Computed values

Compound & Space group & Case & lab value & Theory & Remark & Result \\
\hline
La2ZnHfO6 & #225 & - & - & LDA & - & electron effective mass 0.67 electron masses \\
WMoGeSi3 & #8 & - & - & PET-MAD-S 1.6 (machine-learned potential) & - & bulk modulus 188 GPa \\
Hf2TaNbC4 & #65 & - & - & PBE & - & density of states within about 0.4 eV of the Fermi level 0.287 states/eV per atom; energy relative to the P2/m order 20.80 meV/atom \\
B1 titanium carbide & - & - & - & PBEsol & without LO-TO splitting & highest zone-center phonon 542 cm⁻¹ \\
In2GaAlO6 & #146 & - & - & SevenNet-0 (machine-learned potential) & - & formation energy -1.97 eV per atom \\
copper(I) bromide-V & - & external pressure of 4 GPa & CuBr (F-43m) at ambient pressure: highest zone-centre phonon = 138 cm⁻¹ (single crystal, 80 K, Raman) & PET-OMAD-S (machine-learned potential) & without LO-TO splitting & highest zone-center phonon 224 cm⁻¹ \\
SrMgF4 & Cmc21 & -1% biaxial strain in the (001) plane & unstrained SrMgF4 (P21): volume = 13.31 Å³/atom (298 K, diffraction) & CHGNet 0.3.0 (machine-learned potential) & - & volume 13.8 Å³ per atom \\
Sc3GaO6 & R3 & +1.5% biaxial strain in the (11-20) plane & - & r2SCAN & - & energy relative to the unstrained cell 4.353 meV/atom; mean in-plane stress, positive in tension 4.289 GPa \\
SbMnO3 & P63/mmc & - & - & r2SCAN & - & magnetic moment 0.80 μB per atom \\
Lu2GaP3 & P-6m2 & - & - & PBE & doubtful & density of states within about 0.2 eV of the Fermi level 0.236 states/eV per atom \\
CrMoN2 & #25 & +2% biaxial strain parallel to (001), zero out-of-plane strain & - & PET-OMat-S (machine-learned potential) & - & energy relative to the unstrained cell 18.21 meV/atom; mean in-plane stress, positive in tension 14.62 GPa \\
KLaCr2O6 & P4/mmm & - & - & PBE & - & density of states within about 0.2 eV of the Fermi level 0.487 states/eV per atom; spin polarisation near the Fermi level 99.95 %; largest spin moment on one atom 1.568 μB \\
W4GeSi7 & Pm & -1.6% biaxial strain in the (001) plane & - & PBE & - & density of states within about 0.4 eV of the Fermi level 0.143 states/eV per atom; energy relative to the unstrained cell 12.30 meV/atom; mean in-plane stress, positive in tension -9.030 GPa \\
Cd3ZnSeTe3 & #160 & external pressure of 1 GPa & - & PBEsol & - & volume 30.5 Å³ per atom \\
osbornite (titanium nitride) & - & - & - & PBE & - & density of states within about 0.2 eV of the Fermi level 0.410 states/eV per atom; mean Fermi velocity 7.199 10⁵ m/s \\
MnFeCo2Ni4 & #12 & -3.6% [001] uniaxial strain & - & PBE & - & magnetic moment 1.30 μB per atom \\
Mg3Pb5S7Se & #160 & (0001) biaxial strain, ε = +1.6% & - & PBE0 & - & computed smallest direct gap 1.728 eV \\
HfSiO & #129 & - & - & PBE+D3(BJ) & doubtful & density of states within about 0.2 eV of the Fermi level 0.145 states/eV per atom \\
CoAgSnSb & Pmn21 & on the lattice of CoAgGaSb & - & PBEsol & - & density of states within about 0.2 eV of the Fermi level 0.715 states/eV per atom \\
TiZrS4 & #164 & - & - & SevenNet-l3i5+D3(BJ) (machine-learned potential) & - & volume 20.1 Å³ per atom \\
orthorhombic nickel germanide & - & - & volume = 13.40 Å³/atom (diffraction) & PBEsol & - & volume 13.1 Å³ per atom \\
In3GaTe4 & - & sheet, biaxially strained in plane by +1.5% & - & PET-OMat-S (machine-learned potential) & - & energy relative to the unstrained cell 3.098 meV/atom; mean in-plane stress, positive in tension 0.785 N/m \\
HfMoSe3Te & #156 & - & - & MACE-MPA-0 (machine-learned potential) & doubtful: it includes the strain energy of another functional's geometry & formation energy -0.73 eV per atom \\
HfZrTiO6 & #156 & - & - & LDA & - & computed band gap 1.82 eV \\
GaAlO3 & #160 & (11-20) biaxial strain, ε = -1.6% & - & PBE & - & electron effective mass 0.29 electron masses \\
SnMoO5 & #38 & - & - & r2SCAN+D3(BJ) & doubtful & density of states within about 0.2 eV of the Fermi level 0.110 states/eV per atom \\
lutetium oxyfluoride & #166 & - & a = 3.718, c = 18.52 Å (rhombohedral, hexagonal axes) & PBEsol & - & density 9.231 g/cm³; mean distance to the nearest neighbour 2.234 Å; lattice constant a 3.677 Å; lattice constant c 19.35 Å; mean distance from the O site to its 4 nearest neighbours 2.315 Å \\
BeCd4Se2Te3 & #8 & -1% [001] uniaxial strain & - & PET-OMAD-S+D3(BJ) (machine-learned potential) & - & energy relative to the unstrained cell 0.274 meV/atom; uniaxial stress, positive in tension -0.296 GPa \\
GaBN2 & #25 & - & - & r2SCAN & - & computed band gap 2.46 eV \\
SnMoSe4 & P-3m1 & at 3 GPa & - & PBE+D3(BJ) & - & density of states within about 0.4 eV of the Fermi level 0.285 states/eV per atom \\
Ga3AlS6 & #8 & - & - & PBE+D3(BJ) & - & electron effective mass 0.18 electron masses \\
CdCl2-type nickel chloride & #166 & - & a = 3.47 Å, density = 3.55 g/cm³ & PBE+D3(BJ) & - & lattice constant a 3.449 Å; lattice constant c 17.08 Å; density 3.670 g/cm³; mean distance to the nearest neighbour 2.383 Å; shortest distance from Cl to its first shell of neighbours 2.383 Å; longest distance from Cl to its first shell of neighbours 2.383 Å \\